{"formula": "L12 Pd3Sn", "sg": "Pm-3m", "case": "-3% biaxial strain in the (001) plane", "xc": "LAK", "V/N [Å³ per atom]": 17, "lab value": "unstrained Pd3Sn (Pm-3m): volume = 15.61 Å³/atom (diffraction)"}
{"formula": "MgSbS2I", "sg": "C2/m, no. 12", "xc": "PBEsol", "V/N [Å³ per atom]": 24}
{"formula": "Ga2AuRh4Fe", "sg": "P4/mmm, no. 123", "case": "+1.5% (001) biaxial strain", "xc": "PET-OMat-S (machine-learned potential)", "remark": "doubtful: it relaxed to a cell whose proportions differ from the given one's by over 8%", "V/N [Å³ per atom]": 15}
{"formula": "Sn3AgAu4Sr2", "sg": "P-4m2, no. 115", "case": "+1% (001) biaxial strain", "xc": "PBEsol", "V/N [Å³ per atom]": 24}
{"formula": "Ni2Ru3Mo5", "sg": "Cm, no. 8", "case": "P = 7.5 GPa", "xc": "r2SCAN", "V/N [Å³ per atom]": 14}
{"formula": "Mo4SSe3Te4", "sg": "Cm, no. 8", "case": "P = 2 GPa", "xc": "r²SCAN+rVV10", "V/N [Å³ per atom]": 22}
{"formula": "Pt3Nb", "sg": "P2_1/m, no. 11", "case": "P = 5 GPa", "xc": "PET-OMAD-S (machine-learned potential)", "V/N [Å³ per atom]": 15, "lab value": "Pt3Nb (P21/m) at ambient pressure: volume = 15.35 Å³/atom (diffraction)"}
{"formula": "Cu3Na2RbP2", "sg": "R-3m, no. 166", "xc": "PBEsol+D3(BJ)", "V/N [Å³ per atom]": 19}
{"formula": "Ga2Co5Fe", "sg": "I4/mmm, no. 139", "xc": "SevenNet-0 (machine-learned potential)", "V/N [Å³ per atom]": 12}
{"formula": "Co7W", "sg": "Fm-3m, no. 225", "xc": "PBEsol", "V/N [Å³ per atom]": 11}
{"formula": "Hg3CdS3Se", "sg": "R3m, no. 160", "xc": "PBEsol", "V/N [Å³ per atom]": 21}
{"formula": "ZnNi2Si2", "sg": "C2/m, no. 12", "xc": "LDA", "V/N [Å³ per atom]": 13}
{"formula": "HBr3", "sg": "P21/m", "xc": "rev-vdW-DF2", "V/N [Å³ per atom]": 28}
{"formula": "Ni2FeTa", "sg": "Amm2, no. 38", "xc": "PET-OMat-S (machine-learned potential)", "V/N [Å³ per atom]": 12}
{"formula": "C4H12Br4CuN2", "sg": "C2/c, no. 15", "case": "P = 3 GPa", "xc": "HSE06+D3", "V/N [Å³ per atom]": 11}
{"formula": "NaCl-type neptunium arsenide", "xc": "r2SCAN", "V/N [Å³ per atom]": 25, "lab value": "volume = 24.67 Å³/atom (diffraction)"}
{"formula": "Pb3NiSr", "sg": "I4mm, no. 107", "xc": "PET-OMat-S (machine-learned potential)", "V/N [Å³ per atom]": 28}
{"formula": "IrYGe2", "sg": "Cmcm, no. 63", "case": "P = 6 GPa", "xc": "r2SCAN", "V/N [Å³ per atom]": 18}
{"formula": "SnIn2Si3O11", "sg": "P1, no. 1", "xc": "rev-vdW-DF2", "V/N [Å³ per atom]": 14}
{"formula": "Sn7S2Se2Te3", "sg": "R-3m", "case": "+1.2% biaxial strain in the (0001) plane", "xc": "PET-OMat-S (machine-learned potential)", "V/N [Å³ per atom]": 29}
{"formula": "D022 niobium trialuminide", "case": "-1% (110) biaxial strain", "xc": "HSE06", "V/N [Å³ per atom]": 15}
{"formula": "Ni2In-type NiMnSi", "xc": "SOGGA11", "V/N [Å³ per atom]": 12}
{"formula": "B19 MoRh", "sg": "Pmma", "case": "-1.2% uniaxial strain along [100]", "xc": "PBEsol", "V/N [Å³ per atom]": 14}
{"formula": "Ir4CuNi3", "sg": "Fmm2", "xc": "PBEsol", "V/N [Å³ per atom]": 13}
{"formula": "Ruddlesden-Popper strontium orthostannate", "sg": "I4/mmm, no. 139", "xc": "PBEsol", "V/N [Å³ per atom]": 15}
{"formula": "C8H24Cl2AuN4O8", "sg": "P-1, no. 2", "xc": "rVV10", "V/N [Å³ per atom]": 9}
{"formula": "NbTa4C5", "sg": "I4/m, no. 87", "xc": "PBEsol", "V/N [Å³ per atom]": 11}
{"formula": "SnCdCu2Te4", "sg": "P1, no. 1", "xc": "PBEsol", "remark": "doubtful: it relaxed to a cell whose proportions differ from the given one's by over 8%", "V/N [Å³ per atom]": 29}
{"formula": "Sc4Au3Zn", "sg": "P4/mmm", "xc": "r2SCAN", "V/N [Å³ per atom]": 19}
{"formula": "Cr5RbS8", "sg": "C2/m, no. 12", "xc": "r2SCAN", "V/N [Å³ per atom]": 19, "lab value": "volume = 18.40 Å³/atom (diffraction)"}
{"formula": "Cr2VNb2N5", "sg": "P-1", "case": "P-1 order", "xc": "PBEsol", "remark": "doubtful", "V/N [Å³ per atom]": 9}
{"formula": "C6H4S4", "sg": "P21/c", "xc": "rVV10", "V/N [Å³ per atom]": 14, "lab value": "volume = 13.96 Å³/atom (150 K, diffraction)"}